At the PBE0 level, the point defect Hg<sub>Al</sub> (site 3 of 5) in ordered Sc<sub>0.125</sub>Al<sub>0.875</sub>N [Cm, No. 8] (7.14% Hg substitution) shows a computed maximum bandgap in the neighbourhood of the Fermi energy of 2.764 eV, a computed HOMO-LUMO energy gap ΔE<sub>HL</sub> of 1.074 eV, a total spin moment m<sub>s</sub> of the cell of 1 Bohr magnetons and a maximum site-projected spin moment of 0.238 Bohr magnetons.
At the PBE0 level, tetragonal scheelite VBiO<sub>4</sub> shows a computed maximum bandgap in the neighbourhood of the Fermi energy of 3.986 eV and a computed HOMO-LUMO energy gap ΔE<sub>HL</sub> of 3.986 eV.
At the r²SCAN level, the point defect As<sub>Sn</sub> (next to 2 Ge, 1 Si and 1 Sn) in ordered Sn<sub>0.25</sub>Ge<sub>0.375</sub>Si<sub>0.375</sub> [Cm, No. 8] (12.5% As substitution) shows a computed maximum bandgap in the neighbourhood of the Fermi energy of 0.327 eV and a computed HOMO-LUMO energy gap ΔE<sub>HL</sub> of 0.000 eV.
According to HSE06, a neutral Ge-on-Si antisite in SiGe5 [I-4m2] (30-atom cell) has a computed maximum bandgap in the neighbourhood of the Fermi energy of 0.959 eV and a computed HOMO-LUMO energy gap ΔE<sub>HL</sub> of 0.959 eV.
At the PBEsol level, a neutral Se vacancy (next to 3 Cd and 1 Zn) in CdZnSeTe [Cm] (24-atom cell) shows a computed maximum bandgap in the neighbourhood of the Fermi energy of 0.299 eV and a computed HOMO-LUMO energy gap ΔE<sub>HL</sub> of 0.299 eV.
At the HSE06 level, ordered Hf<sub>0.75</sub>Ti<sub>0.25</sub>S<sub>2</sub> [P2/m, No. 10] shows a computed maximum bandgap in the neighbourhood of the Fermi energy of 1.419 eV and a computed HOMO-LUMO energy gap ΔE<sub>HL</sub> of 1.419 eV.
According to HSE06, the point defect Sb<sub>Se</sub> in a sheet of ordered InSe<sub>0.5</sub>S<sub>0.5</sub> (11.1% Sb substitution) (remark: doubtful: the k-mesh, or the interpolation on it, may be too coarse) has a computed maximum bandgap in the neighbourhood of the Fermi energy of 1.460 eV.
At the vdW-DF level, Zn<sub>5</sub>MgO<sub>6</sub> [P-3m1, No. 164] shows a computed maximum bandgap in the neighbourhood of the Fermi energy of 1.315 eV and a computed HOMO-LUMO energy gap ΔE<sub>HL</sub> of 1.315 eV.
At the PBE+D3(BJ) level, the neutral point defect v<sub>Ga</sub> (site 2 of 2) in GaSe [P-6m2, No. 187] (biaxially strained by -0.75% in the (0001) plane, cell of 32 atoms) shows a computed maximum bandgap in the neighbourhood of the Fermi energy of 0.566 eV and a computed HOMO-LUMO energy gap ΔE<sub>HL</sub> of 0.000 eV. Measurements on undoped GaSe (P-6m2) find a band gap of 2.0 eV (300 K).
According to HSE06, TiSrO<sub>3</sub> [P4/mbm, No. 127] has a computed maximum bandgap in the neighbourhood of the Fermi energy of 3.334 eV and a computed HOMO-LUMO energy gap ΔE<sub>HL</sub> of 3.334 eV. Measurements on TiSrO3 (perovskite) find a band gap of 3.2 eV (n-type anode, band-gap light photon energy).
At the PBE level, the neutral point defect v<sub>O</sub> (3-fold site) in polar orthorhombic ZrO<sub>2</sub> (simulation box of 24 atoms) shows a computed maximum bandgap in the neighbourhood of the Fermi energy of 2.686 eV and a computed HOMO-LUMO energy gap ΔE<sub>HL</sub> of 0.886 eV. As measured, undoped ZrO2 (phase not stated) has a band gap of 5.8 eV.
According to PBE0, the neutral point defect v<sub>As</sub> (site 1 of 4) in ordered GaP<sub>0.2</sub>As<sub>0.8</sub> [Cm, No. 8] (simulation box of 30 atoms) has a computed maximum bandgap in the neighbourhood of the Fermi energy of 0.350 eV and a computed HOMO-LUMO energy gap ΔE<sub>HL</sub> of 0.000 eV. As measured, GaP0.2As0.8 (alloy, F-43m) has a band gap of 1.67 eV (polycrystal, 1e+17 carriers per cm³, 300 K, direct, electroreflectance).
At the LDA level, a neutral Ca-on-Cu antisite in CaCuF4 [I4/mcm] (24-atom cell) shows a computed maximum bandgap in the neighbourhood of the Fermi energy of 3.333 eV and a computed HOMO-LUMO energy gap ΔE<sub>HL</sub> of 0.260 eV.
According to SCAN, V_Ag (q = 0) (site 1 of 2) in Ag2ReTcO8 [I-4] (24-atom cell) has a computed maximum bandgap in the neighbourhood of the Fermi energy of 2.015 eV and a computed HOMO-LUMO energy gap ΔE<sub>HL</sub> of 0.000 eV.
According to r²SCAN, the neutral point defect Zn<sub>Cu</sub> in stannite SnZnCu<sub>2</sub>S<sub>4</sub> (simulation box of 32 atoms) has a computed maximum bandgap in the neighbourhood of the Fermi energy of 0.324 eV and a computed HOMO-LUMO energy gap ΔE<sub>HL</sub> of 0.000 eV.
At the PBEsol level, Zn<sub>3</sub>BeS<sub>4</sub> [R3m, No. 160] shows a computed maximum bandgap in the neighbourhood of the Fermi energy of 2.543 eV and a computed HOMO-LUMO energy gap ΔE<sub>HL</sub> of 2.543 eV.
According to PBE, the point defect Sb<sub>S</sub> (site 1 of 2) in a sheet of ordered GeS<sub>0.5</sub>Se<sub>0.5</sub> (12.5% Sb substitution) has a computed maximum bandgap in the neighbourhood of the Fermi energy of 0.921 eV and a computed HOMO-LUMO energy gap ΔE<sub>HL</sub> of 0.000 eV.
According to PBE0@PBE, Rb2TeSe4 [C2/m] has a computed maximum bandgap in the neighbourhood of the Fermi energy of 2.330 eV and a computed HOMO-LUMO energy gap ΔE<sub>HL</sub> of 2.330 eV.
According to B3LYP, the neutral point defect O<sub>i</sub> in Be<sub>4</sub>CdS<sub>3</sub>Se<sub>2</sub> [R3m, No. 160] (simulation box of 40 atoms) has a computed maximum bandgap in the neighbourhood of the Fermi energy of 3.257 eV and a computed HOMO-LUMO energy gap ΔE<sub>HL</sub> of 3.257 eV.
According to B3LYP, the point defect C<sub>N</sub> (next to 2 Ge and 2 Hf) in Hf<sub>3</sub>Ge<sub>3</sub>N<sub>8</sub> [Imm2, No. 44] (12.5% C substitution) has a computed maximum bandgap in the neighbourhood of the Fermi energy of 1.044 eV, a computed HOMO-LUMO energy gap ΔE<sub>HL</sub> of 1.044 eV, a total spin moment m<sub>s</sub> of the cell of 1 Bohr magnetons and a maximum site-projected spin moment of 0.388 Bohr magnetons.
At the r²SCAN level, the neutral point defect v<sub>Ti</sub> (6-fold site) in Ti<sub>2</sub>SrBaO<sub>6</sub> [P4mm, No. 99] (simulation box of 30 atoms) (remark: doubtful: the moment doesn't fit the electron count, so bands are partly filled on this k-mesh) shows a computed maximum bandgap in the neighbourhood of the Fermi energy of 1.414 eV and a computed HOMO-LUMO energy gap ΔE<sub>HL</sub> of 0.000 eV. When Ba0.5Sr0.5TiO3 (alloy, Pm-3m) is measured, the optical gap is 3.2 eV (film, spin-coated at 8000 rpm on Si(100), annealed 850 C, reflectance Tauc plot).
According to rSCAN, substitutional fluorine on the oxygen site (F_O) (next to 3 Al) in In2GaAlO6 [P-6m2] (16.7% F) has a computed maximum bandgap in the neighbourhood of the Fermi energy of 1.510 eV and a computed HOMO-LUMO energy gap ΔE<sub>HL</sub> of 0.000 eV.
According to HSE06@PBE, In substituting for Al (site 1 of 5) in Al5PAs4 [R3m] (1 in 15) has a computed maximum bandgap in the neighbourhood of the Fermi energy of 1.981 eV and a computed HOMO-LUMO energy gap ΔE<sub>HL</sub> of 1.981 eV.
At the HSE03 level, HfSiC2 [P1] shows a computed maximum bandgap in the neighbourhood of the Fermi energy of 1.284 eV and a computed HOMO-LUMO energy gap ΔE<sub>HL</sub> of 1.284 eV.